DFT results

Formula	Symmetry	System	expt.	Method	Remark	Result
K-Au compound K2Au3	-	thin film exposing the (100) face, roughly 7 Å in thickness, outermost Au sites occupied by Ag	-	r2SCAN+D4	doubtful	N(E) within ~0.2 eV of EF 0.285 states/eV per atom
gallium nitride (GaN)	-	(10-10) surface, 5.6 Å thick film	-	Tersoff (force field)	-	surface formation energy 1.9 J m-2
InAlPSb	R3m	neutral In vacancy, 28-atom cell	-	PW91	doubtful: the moment doesn't fit the electron count, so bands are partly filled on this k-mesh	total spin moment ms of the cell 1.34 μ_B; maximum local spin moment 0.206 μ_B
(11-20) ordered Hf0.5Zr0.5N surface	P-6m2, #187	9.5 Å thick film	-	DFT (r2SCAN)	-	N(E) within ~0.2 eV of EF 0.458 states/eV per atom
manganese sulfide (MnS)	Fm-3m, #225	(110) surface, 10.1 Å thick film	-	DFT (PBE)	-	work function φ 4.2 eV
scandium indium oxide ScInO3	R32, #155	neutral vacant In site, relative to the pure elements, supercell of 40 atoms	-	PET-OMat-S (machine-learned potential)	-	E_form 7.7 eV
(110) Co1 Ge1 Pt1 Si1 surface	P4mm, #99	9.3 Å thick film	-	DFT (LDA)	-	N(E) within ~0.2 eV of EF 0.674 states/eV per atom
ordered In0.5Ga0.5N	P3m1, #156	-	-	DFT (PBE)	-	unit cell dimension a 3.398 Å; c lattice constant 11.12 Å
ordered YSc2.5In0.5N4	Cmmm, #65	Zr-for-Y substitution (site 2 of 2), doped with 25% zirconium	-	DFT (r2SCAN)	-	unit cell dimension a 6.543 Å; b-axis length 9.198 Å; c lattice constant 6.532 Å; ⟨d⟩ from the doped site to its 6 NNs 2.232 Å; change in average atomic volume -1.563 %
GaAl3N4	Cm	(010) surface, 4.7 Å film	-	DFT (LDA)	-	valence band maximum below the vacuum level 5.7 eV
alpha-NaFeO2-type SrHfN2	-	-	-	DFT (LDA)	-	average volume per atom 14 Å3/atom
ordered Sn0.25Si0.75SSe	P1, #1	-	-	PBEsol+D3	-	theoretical band gap Eg 1.7 eV
ordered AlP0.5As0.5	Cm, #8	-	-	DFT (PBE)	-	average volume per atom 22 Å3/atom
As1 Bi2 Sb1 Se1 Te5	Pm, #6	-	-	PET-OMAD-S+D3(BJ) (machine-learned potential)	-	average volume per atom 29 Å3/atom
sodium bismuth sulfide (NaBiS2)	-	thin film exposing the (11-20) face, parent-cubic {110} orientation, with a thickness of about 8 Å	-	DFT (PBEsol)	-	valence band maximum below the vacuum level 4.8 eV
Mg2CdZn2S5	R3m	-	-	HSEsol	-	theoretical Eg (direct) 2.810 eV
quartz-type germanium dioxide	-	-	band gap = 6.6 eV (hexagonal, quartz type)	HSE06@PBE	-	theoretical band gap Eg 5.3 eV
MoSSe	P3m1	neutral Se vacancy (site 2 of 4), 36-atom cell	-	PBE+D3(BJ)	-	average outward displacement of the defect's nearest neighbors -0.030 Å; maximum atomic displacement in the host lattice 0.033 Å
CaPbTe2	P4/mmm	neutral Pb-on-Ca antisite, 32-atom cell, from the pure elements	-	DFT (PBE)	doubtful	E_form 2.5 eV
(11-20) ordered In0.6Ga0.4As surface	Cm, #8	4.2 Å thick film	-	DFT (PBEsol)	-	valence band maximum below the vacuum level 5.2 eV
Ag-Cu-Al compound Ag2CuAl	P3m1, #156	(11-20) surface, 8.5 Å thick film	-	EAM (force field)	-	surface formation energy 1.2 J m-2
ordered In0.5Ga0.25Al0.25Sb0.5As0.5	Pmm2, #25	-	-	DFT (PBEsol)	doubtful	Debye temperature from elastic wave velocities 246.2 K
(11-20) C2 Si1 Ta1 surface	R3m, #160	4.8 Å thick film	-	DFT (PBE)	-	work function φ 4.5 eV
magnesium oxide (MgO)	-	neutral interstitial H atom, 32-site supercell	undoped MgO (Fm-3m): band gap = 7.8 eV (direct)	DFT (PBEsol)	-	theoretical largest Eg near the Fermi energy 2.222 eV; theoretical HOMO-LUMO energy gap ΔEHL 0.926 eV
hcp titanium	-	-	a = 2.95 Å (α, hexagonal)	DFT (PBE)	-	unit cell dimension a 2.939 Å; c lattice constant 4.650 Å
(11-20) ordered Ga0.5Al0.5Sb surface	R3m, #160	6.5 Å thick film	-	DFT (LDA)	doubtful: it includes the strain energy of another functional's geometry	surface formation energy 0.7 J m-2
C15b Be5Au	-	Si-for-Be substitution (6-fold site), doped with 2.5% silicon	-	DFT (PBE)	-	unit cell dimension a 6.150 Å; ⟨d⟩ from the doped site to its 6 NNs 2.229 Å; change in average atomic volume 1.834 %
Al2 As1 In1 P2	P3m1, #156	O-for-P substitution (next to 1 Al and 3 In), substituted fraction x = 1/8	-	MACE-MPA-0 (machine-learned potential)	-	substitution energy E_sub -1.9 eV
scandium indium oxide ScIn3O6	R3, #146	Hg-for-In substitution (site 2 of 3), substituted fraction x = 1/12	-	DFT (PBEsol)	-	total spin moment ms of the cell 0.999 μ_B; maximum local spin moment 0.153 μ_B
B1 potassium hydride	-	-	volume = 23.15 Å³/atom (diffraction)	PET-OMAD-S (machine-learned potential)	-	average volume per atom 22 Å3/atom
scandium monosulfide (ScS)	-	thin film exposing the (110) face, roughly 9 Å in thickness, outermost Sc sites occupied by Pb	-	DFT (PBEsol)	-	work function φ 3.1 eV
TiSiC2	P3m1	(11-20) surface, 6.4 Å film	-	vdW-DF-C09	doubtful: it includes the strain energy of another functional's geometry	surface formation energy 2.5 J m-2